Simulation summary

In3GaSe3S in #160, P = 3 GPa; HSE06+D3(BJ); calculated band gap: 1.37 eV
BaSe2S in P-421m, -3% uniaxial strain along [100]; PBEsol+D3; volume: 25.7 Å³ per atom
scandium indium gallium nitride (ScIn3GaN5) in #160, -2.25% equibiaxial strain in (0001), other strain components zero; r2SCAN meta-GGA; lowest optical phonon at the zone centre (negative if imaginary): 47.57 cm⁻¹
Cs3Bi3SeS5 in #8; r2SCAN+D4; mean electronic relative permittivity: 7.122; long-wavelength refractive index (mean over directions): 2.669
YInO2S in #99; PET-OMAD-S (machine-learned potential); bulk modulus: 93 GPa
Sr3FeNb2O9 in P-3m1; DFT (PBEsol); density of states within about 0.4 eV of the Fermi level: 0.163 states/eV per atom; spin polarisation near the Fermi level: -96.15 %; shear modulus (Hill average): 77.69 GPa; Young's modulus (Hill average): 201.3 GPa; elastic constant C11: 267.9 GPa; elastic constant C12: 111.5 GPa
ordered Ga0.875Al0.125S in #156, uniaxial strain ∥ [11-20]: -1%; rVV10; volume: 22.2 Å³ per atom
intermetallic Nb6AlSn in #200; DFT-LDA; density of states within about 0.2 eV of the Fermi level: 1.381 states/eV per atom
CuAu-ordered copper indium sulfide in #115, (001)-plane biaxial strain: -1%; r2SCAN+D3(BJ); energy relative to the unstrained cell: 1.204 meV/atom; mean in-plane stress, positive in tension: -0.811 GPa
lithium borocarbide (LiBC) in #187; MN12-SX; calculated band gap: 0.00 eV
Cd2SnGeAs4 in I-42m; HSEsol; calculated band gap: 0.00 eV
intermetallic LaPdZn2 in #160; AM05; density of states within about 0.2 eV of the Fermi level: 0.646 states/eV per atom; mean Fermi velocity: 4.620 10⁵ m/s
ordered In0.5Ga1.5Sb in #164; SevenNet-l3i5 (machine-learned potential); shear modulus (Hill average): 2.33 GPa; Young's modulus (Hill average): 6.83 GPa; highest zone-centre vibration of the computed cell: 82.81 cm⁻¹; Poisson's ratio (Hill average): 0.469; longitudinal speed of sound in a polycrystal: 2.493 km/s; transverse speed of sound in a polycrystal: 0.606 km/s
BaSiSe3 in #12; GLLB-SC; mean electron effective mass: 0.77 electron masses
InAlSb2 in P-4m2; DFT-LDA (remark: without LO-TO splitting); highest zone-center phonon frequency: 326 cm⁻¹
intermetallic SrPd3Au2 in #191; r2SCAN meta-GGA; resistivity from phonons at 300 K (in the basal plane): 27.93 μΩ cm; resistivity from phonons at 300 K (along c): 9.034 μΩ cm; electron-phonon coupling constant λ: 0.286; electrons' mean free path at 300 K: 13.27 nm
tetragonal barium tungstate; PBE0+SOC; calculated smallest direct gap: 7.206 eV
hexagonal magnesium diboride; r2SCAN meta-GGA; bulk modulus: 155 GPa [observed: bulk modulus 147.2 GPa]
sodium magnesium zirconium sulfide (Na2MgZrS4) in #10; DFT (PBEsol); transverse speed of sound in a polycrystal: 3.287 km/s; elastic Debye temperature: 401.4 K
YPdP in P63/mmc; r2SCAN meta-GGA; volume: 18.8 Å³ per atom
BaAl2Se2Te2 in #66, uniaxial strain ∥ [100]: -2%; HSE06 hybrid DFT; calculated smallest direct gap: 3.406 eV
cadmium tin telluride (Cd4SnTe5) in #44; HSE06 hybrid DFT; formation energy: -0.46 eV per atom
NaHS in I4mm; DFT (PBEsol); volume: 18.7 Å³ per atom
Y2ScCu3O6 in C2/m; HSE06 hybrid DFT; calculated band gap: 3.77 eV
intermetallic ZrIrAuZn in #119; PET-OMat-S (machine-learned potential) (remark: without LO-TO splitting); highest zone-center phonon frequency: 207 cm⁻¹
PbMg2SeTe2 in #8; r2SCAN meta-GGA; volume: 34.8 Å³ per atom
TiSeHI in #160; PET-OMat-S+D3(BJ) (machine-learned potential); lowest optical phonon at the zone centre (negative if imaginary): 111.6 cm⁻¹
K2NiF4-type Ca2SiO4 in I4/mmm, +2.4% uniaxial strain along [110]; r2SCAN meta-GGA; volume: 10.7 Å³ per atom [observed: unstrained Ca2SiO4 (P21/c): volume 12.32 Å³/atom (diffraction)]
HfV2C2 in R-3m; HSE06 hybrid DFT; lowest optical phonon at the zone centre (negative if imaginary): 137.3 cm⁻¹
TiAl3-type Pd3In in #139, (110)-plane biaxial strain: +2%; DFT (PBEsol); density of states within about 0.2 eV of the Fermi level: 0.485 states/eV per atom; mean Fermi velocity: 5.572 10⁵ m/s; energy relative to the unstrained cell: 8.564 meV/atom; mean in-plane stress, positive in tension: 4.343 GPa
barium nickel oxide (BaNiO2) in #63, [001]–[010] shear strain: +3.6%; DFT (PBEsol); energy relative to the unstrained cell: 1.331 meV/atom; shear stress: 0.775 GPa
Cs3TaS2Se2 in #42, (001)-plane biaxial strain: +2%; MACE-MPA-0 (machine-learned potential); energy relative to the unstrained cell: 3.045 meV/atom; mean in-plane stress, positive in tension: 0.582 GPa